Relaxed structures from a DFT study of Sn on Pb's site in PbZrO3 (Pbam)

They can include metastable forms and reference structures, such as a clean host or a free molecule. Learned potentials proposed many of the starting structures, and made any amorphous part.

A periodic cell (48 O, 15 Pb, 1 Sn and 16 Zr atoms, charge -4), relaxed in HSE06:
80
Lattice="-5.9157 0 8.2202 5.9157 0 8.2202 0 11.8259 0" pbc="T T T"
O -0.16 8.932 1.933
O -0.018 5.82 2.024
Zr -1.397 7.314 2.066
O 0.221 2.761 2.253
O -0.128 11.716 2.33
Pb -1.196 10.451 3.981
Pb 1.108 1.641 4.099
O -1.483 1.716 4.095
O 1.733 4.152 4.079
Pb 1.876 7.339 4.073
O -1.636 7.671 4.092
O 1.284 10.024 4.096
Pb -1.783 4.143 4.152
O -3.016 5.998 5.805
O 2.937 11.79 5.843
O 2.843 6.033 5.941
O -0.115 11.742 5.899
O -3.012 0.019 6.026
O -0.067 5.823 6.029
O 0.229 2.765 6.11
Zr -1.397 7.352 6.143
Zr 1.538 10.399 6.107
Zr -1.567 1.415 6.168
Zr 1.456 4.453 6.165
Zr -4.376 10.386 6.181
Zr 4.379 1.417 6.343
O 3.195 3.119 6.338
O -2.627 3.226 6.253
Zr -4.415 4.43 6.287
O -3.094 8.765 6.304
O 2.815 8.82 6.387
O -0.103 8.896 6.479
O 3.646 0.945 8.217
O -1.265 1.386 8.216
Pb 1.294 1.613 8.222
Sn -5.165 2.17 8.217
Pb 4.391 4.309 8.218
Pb -1.574 4.397 8.224
O 1.384 4.387 8.215
O -3.801 5.09 8.218
O -1.717 7.127 8.216
O 4.261 7.443 8.218
Pb -4.079 7.499 8.226
Pb 1.839 7.591 8.237
Pb 4.728 10.035 8.228
Pb -1.068 10.211 8.228
O -4.678 10.366 8.215
O 1.229 10.674 8.216
O 2.828 8.837 10.037
O -0.09 8.884 9.95
Zr 4.381 1.422 10.094
O 3.205 3.133 10.092
Zr -4.415 4.428 10.149
O -3.071 8.787 10.113
O -2.616 3.237 10.174
Zr -1.571 1.412 10.265
O 0.238 2.759 10.318
Zr 1.454 4.459 10.269
Zr -1.403 7.352 10.297
Zr -4.376 10.382 10.258
Zr 1.538 10.407 10.33
O -3.029 0.035 10.402
O -0.087 5.807 10.39
O 2.827 6.051 10.476
O -0.122 11.738 10.52
O -3.037 6.018 10.623
O 2.925 11.806 10.592
Pb 1.1 1.646 12.338
O -1.485 1.722 12.334
Pb -1.776 4.135 12.295
O 1.729 4.155 12.35
O -1.633 7.671 12.344
O 1.285 10.024 12.336
Pb 1.878 7.351 12.397
Pb -1.191 10.427 12.476
O -0.116 11.727 14.095
O 0.205 2.779 14.18
O 0.001 5.84 14.408
Zr -1.4 7.315 14.376
O -0.18 8.951 14.486

A periodic cell (48 O, 15 Pb, 1 Sn and 16 Zr atoms, charge -3, net moment 1 μB), relaxed in DD-RSH-CAM:
80
Lattice="-5.9157 0 8.2202 5.9157 0 8.2202 0 11.8259 0" pbc="T T T"
O 0.137 2.848 1.675
O 0.129 8.683 1.831
Zr 1.391 4.462 2.029
O -0.05 5.819 2.048
Zr -1.427 7.349 2.063
O 0.056 0.115 2.469
Pb 1.647 7.741 3.941
O -1.344 1.821 4.134
O 1.64 4.204 4.09
Pb -1.927 4.497 4.068
O -1.373 7.528 4.092
O 1.242 10.057 4.093
Pb 1.131 1.318 4.194
Pb -1.173 10.244 4.422
O 0.004 0.019 5.835
O 2.812 0.115 5.855
O 3.046 5.806 5.934
O -2.88 5.847 5.977
O -3.071 8.736 5.969
O -2.925 11.762 6
Zr 4.317 1.429 6.079
Zr 1.411 4.469 6.136
Zr -1.447 7.322 6.145
O 2.73 8.636 6.094
Zr -1.611 1.436 6.165
O 0.064 5.952 6.21
O -0.206 9.067 6.236
Zr 1.625 10.329 6.217
O 3.125 3.054 6.34
Zr -4.504 10.425 6.292
O 0.173 2.86 6.422
O -2.794 3.055 6.35
O 4.628 1.24 8.221
O -1.235 1.317 8.22
Pb 1.07 1.633 8.219
Sn -5.068 1.664 8.214
Pb -1.863 4.23 8.214
Pb 4.117 4.371 8.198
O -4.144 4.575 8.221
O 1.78 4.728 8.218
O 4.064 7.148 8.221
Pb 1.772 7.279 8.209
O -1.658 7.564 8.219
Pb -4.302 7.696 8.181
O -3.81 9.942 8.219
Pb -1.306 10.052 8.216
O 1.232 10.481 8.217
Pb 4.742 10.511 8.197
O 0.175 2.86 10.016
O -2.783 3.064 10.101
O 3.127 3.068 10.105
Zr -4.513 10.422 10.133
O 0.056 5.948 10.227
O -0.202 9.066 10.198
Zr 1.616 10.335 10.221
Zr -1.613 1.432 10.271
Zr 1.41 4.471 10.298
Zr -1.45 7.322 10.289
O 2.734 8.645 10.346
Zr 4.32 1.447 10.36
O -2.933 11.767 10.438
O 2.836 0.101 10.536
O 3.031 5.821 10.521
O -2.888 5.858 10.471
O -3.039 8.764 10.493
O 0.008 0.022 10.598
Pb -1.197 10.217 12.003
Pb 1.123 1.327 12.241
O -1.338 1.826 12.305
O 1.634 4.204 12.348
Pb -1.928 4.476 12.339
O -1.345 7.54 12.348
O 1.245 10.054 12.347
Pb 1.675 7.734 12.448
O 0.072 0.135 13.965
Zr 1.397 4.463 14.405
O -0.031 5.836 14.405
Zr -1.43 7.345 14.365
O 0.089 8.717 14.659
O 0.132 2.857 14.767

A periodic cell (48 O, 16 Pb and 16 Zr atoms), relaxed in DD-RSH-CAM with forces of up to 0.10 eV/Å left:
80
Lattice="-5.9157 0 8.2202 5.9157 0 8.2202 0 11.8259 0" pbc="T T T"
O 0.197 2.87 1.876
O -0.232 9.023 2
Zr 1.424 4.498 2.063
O 0.043 5.957 2.146
Zr -1.435 7.306 2.073
O -0.015 11.804 2.243
Pb 1.872 7.54 3.962
Pb -1.102 10.183 3.962
O -1.293 1.779 4.12
O 1.678 4.168 4.107
O -1.655 7.692 4.114
O 1.291 10.081 4.101
Pb -1.856 4.274 4.166
Pb 1.11 1.622 4.295
O -2.96 5.944 5.903
O 2.956 0.016 6.039
O 0.03 0.062 5.963
O 2.979 5.911 5.984
O -2.956 0.013 6.134
O -0.007 5.909 6.096
Zr -1.547 1.414 6.165
Zr 4.391 1.414 6.151
O 0.255 2.823 6.221
O 3.181 3.083 6.248
Zr 1.437 4.526 6.165
Zr -1.387 7.341 6.162
O -3.206 8.717 6.229
Zr -4.365 10.434 6.17
Zr 1.53 10.412 6.15
O -2.708 3.129 6.264
O 2.781 8.789 6.316
O -0.194 9.001 6.325
O 4.661 1.478 8.216
O -1.219 1.557 8.218
Pb -4.816 1.738 8.227
Pb 1.14 1.72 8.238
Pb 4.095 4.141 8.239
Pb -1.811 4.199 8.233
O 1.715 4.393 8.216
O -4.155 4.498 8.215
O -1.747 7.392 8.217
O 4.269 7.438 8.216
Pb 1.851 7.693 8.234
Pb -1.096 10.104 8.233
Pb 4.763 10.055 8.235
O -4.676 10.296 8.218
O 1.241 10.402 8.215
Pb -4.077 7.614 8.254
O 2.794 8.802 10.098
O -0.181 8.99 10.096
O 0.253 2.821 10.208
O -2.717 3.124 10.161
O 3.174 3.077 10.166
O -3.194 8.729 10.199
O -2.955 0.016 10.303
Zr -1.546 1.416 10.278
Zr 4.394 1.417 10.294
Zr 1.441 4.524 10.277
O -0.006 5.904 10.333
Zr -1.384 7.335 10.282
Zr -4.364 10.438 10.273
Zr 1.532 10.418 10.293
O 2.959 0.017 10.387
O 0.027 0.058 10.448
O 2.978 5.912 10.417
O -2.966 5.954 10.497
Pb 1.106 1.64 12.182
O -1.289 1.778 12.319
O 1.679 4.154 12.326
Pb -1.861 4.271 12.324
O -1.655 7.686 12.32
O 1.293 10.086 12.333
Pb 1.856 7.533 12.521
Pb -1.101 10.193 12.493
O -0.018 11.801 14.181
O 0.047 5.958 14.274
Zr 1.423 4.497 14.381
Zr -1.434 7.31 14.372
O -0.234 9.023 14.425
O 0.211 2.858 14.539

A periodic cell (48 O, 15 Pb, 1 Sn and 16 Zr atoms, charge -4), relaxed in HSE06 with forces of up to 0.11 eV/Å left:
80
Lattice="-5.9157 0 8.2202 5.9157 0 8.2202 0 11.8259 0" pbc="T T T"
O -0.029 5.813 1.958
Zr -1.423 7.29 2.047
O -0.206 8.96 1.986
O 0.222 2.764 2.246
O -0.149 11.7 2.241
Pb -1.197 10.319 3.833
O -1.422 1.679 4.105
Pb 1.087 1.675 4.102
Pb -1.783 4.127 4.116
O 1.712 4.166 4.073
Pb 1.889 7.375 4.071
O -1.597 7.633 4.087
O 1.219 10.107 4.085
O -3.044 6.026 5.828
O 2.955 11.778 5.846
O 2.857 6.015 5.92
O -3.022 0.034 6.073
O 0.233 2.786 6.09
O -0.055 5.828 6.076
Zr -1.395 7.337 6.141
Zr 1.528 10.415 6.087
O -0.075 11.78 6.142
Zr -1.565 1.394 6.164
O -2.635 3.223 6.217
Zr 1.462 4.462 6.167
O -3.106 8.775 6.222
O 2.817 8.81 6.246
Zr -4.36 10.39 6.188
O 3.217 3.132 6.259
Zr -4.405 4.43 6.288
Zr 4.373 1.411 6.351
O -0.105 8.886 6.438
O 3.596 1.014 8.216
O -1.338 1.625 8.215
Pb 1.233 1.65 8.229
Sn -5.158 2.165 8.217
Pb -1.559 4.213 8.219
O 1.415 4.273 8.216
Pb 4.423 4.326 8.217
O -3.772 5.072 8.218
O -1.736 7.24 8.216
Pb -4.057 7.422 8.224
O 4.228 7.543 8.219
Pb 1.782 7.78 8.239
Pb 4.768 10.084 8.228
Pb -1.033 10.178 8.228
O -4.684 10.312 8.217
O 1.348 10.381 8.216
O -0.096 8.877 9.989
Zr 4.376 1.417 10.084
Zr -4.405 4.427 10.147
O 3.225 3.143 10.166
O -2.629 3.229 10.212
O -3.087 8.791 10.198
O 2.825 8.823 10.176
Zr -4.357 10.385 10.248
Zr -1.569 1.396 10.269
O 0.243 2.778 10.336
Zr 1.463 4.47 10.268
O -0.068 5.818 10.346
Zr -1.401 7.336 10.3
O -0.08 11.776 10.273
O -3.031 0.042 10.359
Zr 1.53 10.423 10.352
O 2.844 6.031 10.495
O -3.056 6.038 10.605
O 2.943 11.795 10.585
O -1.421 1.677 12.324
Pb 1.085 1.683 12.338
Pb -1.781 4.128 12.333
O -1.593 7.632 12.348
O 1.223 10.107 12.347
O 1.711 4.167 12.356
Pb 1.889 7.391 12.401
Pb -1.205 10.314 12.613
O 0.207 2.778 14.187
O -0.141 11.707 14.185
Zr -1.425 7.294 14.394
O -0.214 8.968 14.443
O -0.016 5.825 14.474

A periodic cell (48 O, 15 Pb, 1 Sn and 16 Zr atoms, charge -4), relaxed in DD-RSH-CAM:
80
Lattice="-5.9157 0 8.2202 5.9157 0 8.2202 0 11.8259 0" pbc="T T T"
O -0.025 5.821 1.937
Zr -1.435 7.266 2.046
O -0.225 8.962 2.009
O 0.214 2.777 2.249
O -0.146 11.694 2.227
Pb -1.17 10.281 3.792
Pb 1.925 7.413 4.023
O -1.401 1.666 4.123
Pb 1.055 1.709 4.102
Pb -1.803 4.093 4.107
O 1.71 4.195 4.078
O -1.603 7.588 4.086
O 1.214 10.141 4.083
O 2.872 6.002 5.947
O -3.05 6.051 5.883
O 2.958 11.766 5.883
O -3.012 0.025 6.109
O 0.226 2.812 6.078
O -0.04 5.842 6.112
Zr -1.378 7.328 6.138
Zr 1.523 10.418 6.083
Zr -1.557 1.377 6.174
O 3.219 3.121 6.215
O -2.649 3.212 6.197
Zr 1.464 4.48 6.167
O -3.131 8.775 6.154
O 2.804 8.802 6.215
Zr -4.354 10.4 6.191
O -0.059 11.797 6.191
Zr 4.362 1.395 6.343
Zr -4.406 4.442 6.278
O -0.13 8.902 6.393
O 3.589 1.088 8.216
O -1.354 1.689 8.215
Pb 1.247 1.711 8.233
Sn -5.169 2.168 8.217
Pb -1.594 4.16 8.218
O 1.445 4.213 8.215
Pb 4.426 4.316 8.217
O -3.781 5.062 8.219
O -1.741 7.342 8.216
Pb -4.031 7.381 8.224
O 4.236 7.58 8.219
Pb 1.792 7.834 8.241
Pb 4.797 10.049 8.231
Pb -1.026 10.132 8.226
O -4.675 10.258 8.217
O 1.349 10.268 8.215
O -0.122 8.895 10.031
Zr 4.366 1.401 10.092
O 3.227 3.13 10.208
O -2.645 3.213 10.232
Zr -4.406 4.439 10.158
O 2.806 8.813 10.205
Zr -4.35 10.389 10.248
O -0.062 11.795 10.218
O -3.017 0.028 10.324
Zr -1.563 1.378 10.258
O 0.236 2.805 10.346
Zr 1.465 4.491 10.267
O -0.049 5.836 10.312
Zr -1.385 7.329 10.301
O -3.115 8.783 10.267
Zr 1.523 10.428 10.357
O 2.866 6.011 10.461
O 2.949 11.78 10.547
O -3.057 6.056 10.553
O -1.397 1.662 12.305
Pb 1.052 1.718 12.336
Pb -1.803 4.094 12.339
O 1.71 4.196 12.35
O -1.599 7.589 12.35
O 1.216 10.144 12.35
Pb 1.92 7.435 12.455
Pb -1.182 10.274 12.656
O 0.201 2.789 14.182
O -0.142 11.698 14.203
Zr -1.437 7.27 14.398
O -0.229 8.965 14.421
O -0.017 5.83 14.495
